At the revPBE level, a (110) slab of BP (thickness ≈ 8 Å, Sb substituted for the outermost P) shows a calculated band gap of 0.00 eV.
At the LAK level, Na [R$\bar{3}$m, rhombohedral] shows a calculated band gap of 0.00 eV. In the lab, Na (bcc, Im-3m) shows a band gap of 0 eV (a metal, no gap).
At the HSE06@PBE level, ordered AlP$_{0.5}$As$_{0.5}$ (11$\bar{2}$0) [R3m, rhombohedral] (film thickness 15.8 Å) shows a calculated band gap of 1.74 eV.
At the DFT (PBE) level, Cs$_{2}$NaScF$_{6}$ (110) [Fm$\bar{3}$m, cubic] (film thickness 6.1 Å) shows a calculated band gap of 6.32 eV.
According to HSE06@PBE, ordered K$_{0.5}$Na$_{0.5}$Bi$_{4}$O$_{6}$I [Immm, orthorhombic] has a calculated band gap of 3.06 eV.
According to RPBE, WN (10$\bar{1}$0) [P6$_{3}$mc, hexagonal] (film thickness 10.0 Å) has a calculated band gap of 0.00 eV.
According to HSEsol, an ultrathin sheet of ordered W$_{0.5}$Mo$_{0.5}$Se$_{2}$ [C2/m, monoclinic] (number of layers: 1) has a calculated band gap of 1.96 eV. When W0.5Mo0.5Se2 (monolayer, P63/mmc) is measured, the optical gap is 1.65 eV (monolayer, 12 K, photoluminescence).
At the GW (G0W0@PBE) level, AlGa3AsP3 [R3m] shows a calculated band gap of 1.75 eV.
According to WC, InGaAl4N6 [Cm] has a calculated band gap of 2.25 eV.
According to LDA (VWN), ordered Mo$_{0.5}$W$_{0.5}$Si$_{2}$ [Cmmm, orthorhombic] has a calculated band gap of 0.00 eV.
At the PBE0@PBE level, ordered Ge$_{0.5}$Si$_{0.5}$O$_{2}$ (100) [P$\bar{4}$2$_{1}$m, tetragonal] (film thickness 8.5 Å) shows a calculated band gap of 5.83 eV.
According to DFT (PBEsol), CsH$_{2}$PO$_{4}$ [P2$_{1}$/m, monoclinic] has a calculated band gap of 5.40 eV.
According to PBE+D3(BJ), an ultrathin sheet of ordered In$_{0.5}$Ga$_{0.5}$S [R3m, rhombohedral] (2-layer slab) has a calculated band gap of 1.42 eV.
According to HSE06@PBE, HfSi2N4 [P21/m] has a calculated band gap of 3.50 eV.
According to DFT (PBEsol), Sr$_{2}$HfSnO$_{6}$ (100) [I4/m, tetragonal] (film thickness 5.7 Å) has a calculated band gap of 2.95 eV.
At the DFT (PBE) level, the (11-20) surface of ZnSiP2 [R3m] (3.8 Å film) shows a calculated band gap of 1.54 eV. Measurements on bulk ZnSiP2 (I-42d) find a band gap of 2.07 eV (experimental pseudodirect gap quoted from Landolt-Börnstein).
According to r2SCAN+rVV10, Ba$_{4}$CdSnAs$_{4}$ [Cm, monoclinic] (remark: doubtful: so small a gap may close between the k-points) has a calculated band gap of 0.08 eV.
According to r2SCAN meta-GGA, HfSiO4 [F-43m] has a calculated band gap of 5.32 eV. In experiments on HfSiO4 (amorphous), the band gap is 6.0 eV.
At the LAK level, Sn2GeSiO8 [Pmmm] shows a calculated band gap of 2.21 eV.
At the DFT (PBEsol) level, AlIn$_{5}$N$_{6}$ [P31m, trigonal] shows a calculated band gap of 0.26 eV.
At the DFT-LDA level, Ba$_{2}$Ag$_{2}$CS (11$\bar{2}$0) [P$\bar{6}$m2, hexagonal] (film thickness 8.5 Å) shows a calculated band gap of 0.00 eV.
According to r2SCAN meta-GGA, AgCu$_{2}$Sn (010) [P2$_{1}$/m, monoclinic] (film thickness 6.5 Å) has a calculated band gap of 0.00 eV.
According to DFT (PBEsol), Fe$_{2}$InSb (100) [P2$_{1}$, monoclinic] (film thickness 5.0 Å) has a calculated band gap of 0.00 eV.
At the DFT (PBEsol) level, Y$_{3}$ScCu$_{4}$ [Im$\bar{3}$m, cubic] shows a calculated band gap of 0.00 eV.